First-principles data

[DFT-PBEsol] jamesonite (FePb₄Sb₆S₁₄): electronic part of the relative permittivity (εel) = 20.4
[DFT-HSE06] rock-salt RbCl (Fm-3m), on the r2SCAN+rVV10 structure (remark: on the structure from r²SCAN+rVV10): electronic part of the relative permittivity (εel) = 2.25; vs lab value: electronic permittivity = 2.2 (square of refractive index)
[HSEsol] columbite Nb₂CaO₆: electronic part of the relative permittivity (εel) = 4.15
[r2SCANh] CsCl-type CsI: electronic part of the relative permittivity (εel) = 3.04; vs lab value: electronic permittivity = 3 (CsCl type, infrared reflectivity oscillator fit)
[B3LYP] LiMgPO4 (Pnma): electronic part of the relative permittivity (εel) = 2.51
[RPBE] Ti₅BaO₁₁ (P2₁/c): electronic part of the relative permittivity (εel) = 5.66
[DFT-r2SCAN] bixbyite In₂O₃ (Ia3̄): electronic part of the relative permittivity (εel) = 4.32; vs lab value: electronic permittivity = 4.08 (single crystal)
[HSE06+D3] NdAlO3 (R-3c): electronic part of the relative permittivity (εel) = 4.08
[BLYP] Ga₂BaGe₂O₈ (P2₁/c): electronic part of the relative permittivity (εel) = 3.03
[PBE+U] 2H-MoSe₂: electronic part of the relative permittivity (εel) = 14.1; vs lab value: electronic permittivity = 17.1 (2H, in the basal plane, infrared reflectivity)
[DFT-r2SCAN] rock salt NaBr, r2SCAN+rVV10 optimized structure: electronic part of the relative permittivity (εel) = 2.75; vs lab value: electronic permittivity = 2.62 (NaCl structure, square of refractive index)
[r2SCAN+D3] double perovskite TiMgLa₂O₆: electronic part of the relative permittivity (εel) = 4.82
[DFT-r2SCAN] tetragonal WBaO₄: electronic part of the relative permittivity (εel) = 3.27
[DFT-PBEsol] spinel WNa₂O₄: electronic part of the relative permittivity (εel) = 2.87
[HSEsol] zinc blende InSb: electronic part of the relative permittivity (εel) = 14.0; vs lab value: electronic permittivity = 15.3 (cubic)
[revPBE] CdCl2-type NiCl2 (R-3m) (remark: it relaxed far from the starting structure): electronic part of the relative permittivity (εel) = 3.49
[DFT-PBEsol] BaSm2ZnO5 (Pnma): electronic part of the relative permittivity (εel) = 4.75
[DFT-HSE06] Mg₂Si (Fm3̄m): electronic part of the relative permittivity (εel) = 12.9; vs lab value: electronic permittivity = 13.3
[DFT-r2SCAN] Mg₃B₂O₆ (Pnnm), r2SCAN-D4 optimized structure: electronic part of the relative permittivity (εel) = 2.75
[BLYP] grossular garnet Al₂Ca₃Si₃O₁₂: electronic part of the relative permittivity (εel) = 3.16
[revPBE+D3] thenardite (Na₂SO₄) (Fddd): electronic part of the relative permittivity (εel) = 2.25
[r2SCAN+rVV10 with independent particles and r2SCAN+rVV10's gap] zinc blende ZnTe, r2SCAN+rVV10 optimized structure: electronic part of the relative permittivity (εel) = 8.10; vs lab value: electronic permittivity = 7.28
[DFT-HSE06] hedenbergite (FeCaSi₂O₆), DFT+U geometry obtained with the r2SCAN functional (remark: on the structure from r²SCAN+U): electronic part of the relative permittivity (εel) = 3.00
[RPBE] cubic MoNa₂O₄: electronic part of the relative permittivity (εel) = 2.76